First-principles data

compound & symmetry & method & remark & magnetic moment per atom [μ_B/atom] & lab value \\
\hline
MgCuNaTe$_2$ & R3m & r2SCAN & - & 0.00 & - \\
Hg$_4$AgO$_4$F & C2/c & r2SCAN+rVV10 & - & 0.00 & - \\
Rh$_4$Y$_{13}$Sb$_9$Te$_4$ & R3 & r2SCAN & - & 0.00 & - \\
Cs$_2$SiP$_2$ & Ibam & PBE & - & 0.00 & - \\
VErO$_4$ & I4$_1$/amd & r2SCAN & 4f moments left out & 0.00 & - \\
CuCr2Se4 & C2/m & r2SCAN+rVV10 & - & 0.76 & CuCr2Se4 (Fd-3m): saturation moment per atom = 0.68 μB (5 K, magnetometry) \\
SiAsH & R3 & r2SCAN & - & 0.00 & - \\
NiTl$_2$F$_6$ & Fm-3m & r2SCAN & - & 0.00 & - \\
TiY$_2$BaO$_6$ & P2$_1$ & r2SCAN & - & 0.00 & - \\
Rb3Mn2Sb2F13 & C2/m & r2SCAN+U & - & 0.00 & - \\
BiPt$_2$Ba & P6$_3$/mmc & r2SCAN & - & 0.00 & - \\
Ag2V3PoS6 & P-62m & r2SCAN & - & 0.00 & - \\
AlMgNaF$_6$ & I-4 & r2SCAN & - & 0.00 & - \\
calcite-type AlBO$_3$ & R-3c & PBEsol & - & 0.00 & - \\
Cl$_3$AsF$_6$ & P2/c & r2SCAN+rVV10 & - & 0.00 & - \\
LuUB8 & Cmmm & r2SCAN & - & 0.00 & - \\
Ba2ZnGe3 & P6/mmm & r2SCAN+rVV10 & - & 0.00 & - \\
RbNaTa2O6 & Fm-3m & r2SCAN & - & 0.00 & - \\
PbCl2 & P-6 & r2SCAN+rVV10 & - & 0.00 & - \\
Sr2PI & Fd-3m & HSEsol & - & 0.00 & - \\
Ni$_2$BeO$_5$ & P3m1 & r2SCAN+rVV10 & - & 0.00 & - \\
CuPS & C2/c & HSEsol & - & 0.00 & - \\
ZrCu$_3$LiS$_4$ & P-43m & r2SCAN & - & 0.00 & - \\
ZnK3P2H & Cm & r2SCAN & - & 0.00 & - \\
Os$_6$LaB$_2$C & I4/mmm & PBE & - & 0.00 & - \\
ZrSrN$_2$ & P4/nmm & HSE06 & - & 0.00 & - \\
CrN & Pm-3n & r2SCAN & - & 0.00 & - \\
YH3 & P63 & r2SCAN & - & 0.00 & - \\
MnNiSe$_2$ & Pmc2$_1$ & r2SCAN+rVV10 & - & 0.75 & - \\
Co2FeS6 & Pnnm & PBE & - & 0.22 & - \\
Tl$_2$GeBr$_6$ & Fm-3m & rev-vdW-DF2 & - & 0.00 & - \\
TiZr$_2$S$_6$ & P-31m & r2SCAN+rVV10 & - & 0.00 & - \\